First-principles data

Ta₃TiW₄ [Cmmm, orthorhombic] by PBEsol => V/N 16.3 Å³/atom
ordered K₀.₅Na₀.₅NbO₃ [R3m, rhombohedral] by r2SCAN => V/N 12.7 Å³/atom
PbGe₉ [I4̄m2, tetragonal] by vdW-DF-cx => V/N 25.3 Å³/atom
beta-BeO, +1% isotropic strain within the (110) plane by PET-OMat-S (machine-learned potential) => V/N 7.4 Å³/atom [expt.: unstrained BeO (P42/mnm): volume = 6.97 Å³/atom (diffraction)]
ScCuAg₂ [P4mm, tetragonal] by vdW-DF2 => V/N 19.1 Å³/atom
LiLu₂RuO₆ [P2₁/c, monoclinic] by SevenNet-l3i5 (machine-learned potential) => V/N 11.2 Å³/atom
SnGe₅ [P3m1, trigonal], under 1.5 GPa pressure by HSE06 => V/N 24.4 Å³/atom
Sr2Mo4SiGe3C2 [I4mm] by PBEsol => V/N 16.7 Å³/atom
monoclinic NO₂, under 6 GPa pressure by PBEsol+D3 => V/N 9.9 Å³/atom [expt.: NO2 (P21/c) at ambient pressure: volume = 13.54 Å³/atom (228 K, diffraction)]
Y₂ZrP₃ [I4/mmm, tetragonal], +0.5% isotropic strain within the (001) plane by PBEsol => V/N 20.6 Å³/atom
ordered Hf₀.₅Ti₀.₅Te₂ [P2/m, monoclinic], under 3 GPa pressure by rVV10 => V/N 27.5 Å³/atom
Mg₅Y₃ [I4/mmm, tetragonal] by rev-vdW-DF2 => V/N 25.6 Å³/atom
chalcopyrite CdSnAs2 [I-42d] by PBEsol => V/N 27.9 Å³/atom
Ti2Sn [P63/mmc], +3% biaxial strain in the (0001) plane by r²SCAN-L => V/N 19.1 Å³/atom [expt.: unstrained Ti2Sn (P63/mmc): volume = 17.81 Å³/atom (diffraction)]
TiAu₂In [Fm3̄m, cubic] by PET-OMAD-S (machine-learned potential) => V/N 17.6 Å³/atom [expt.: volume = 17.38 Å³/atom (diffraction)]
MnAu2Ga [Fm-3m], +2.4% uniaxial strain along [110] by r2SCAN => V/N 16.4 Å³/atom
Hf2PdAg [Fm-3m] by LDA => V/N 17.6 Å³/atom
wolframite-type ScNbO₄ [P2/c, monoclinic], -2% uniaxial strain parallel to [001] by PBEsol => V/N 11.4 Å³/atom
GaB₃Sb₂As₂ [Cm, monoclinic], -1% uniaxial strain parallel to [010] by PBEsol => V/N 17.6 Å³/atom
MgS [P4/nmm, tetragonal] by r²SCAN+D3(BJ) => V/N 20.1 Å³/atom [expt.: MgS (Fm-3m): volume = 17.61 Å³/atom (diffraction)]
MoGaO₃ [P2₁/m, monoclinic] by r2SCAN (remark: not the ground state) => V/N 12.8 Å³/atom
TaPd [P4/nmm, tetragonal] by optB88-vdW => V/N 16.7 Å³/atom
Cr₈N [Fm3̄m, cubic] by PBEsol => V/N 10.8 Å³/atom
ordered Cd₀.₈Zn₀.₂S₀.₆Se₀.₄ [R3m, rhombohedral] by r2SCAN => V/N 25.5 Å³/atom
RaPbWO₆ [P312, trigonal] by PBEsol => V/N 16.9 Å³/atom
SnPbGe₃Si₃ [Pm, monoclinic], +1.6% isotropic strain within the (001) plane by PBEsol => V/N 25.5 Å³/atom
NbS [P63/mmc], started as wurtzite by PBEsol => V/N 18.4 Å³/atom [expt.: volume = 15.42 Å³/atom (diffraction)]
CsRbLi4BiSb [Pmm2] by r2SCAN => V/N 31.8 Å³/atom
Rb2I2Br3Cl [R3m] by SG4 => V/N 36.9 Å³/atom
Mg2SeTe [R3m] by r2SCAN => V/N 29.8 Å³/atom
Pd₂Si [Immm, orthorhombic] by r²SCAN+D3(BJ) => V/N 13.7 Å³/atom [expt.: Pd2Si (P-62m): volume = 13.94 Å³/atom (diffraction)]
Mn₂FeGe₃ [Cmmm, orthorhombic] by PBEsol => V/N 14.3 Å³/atom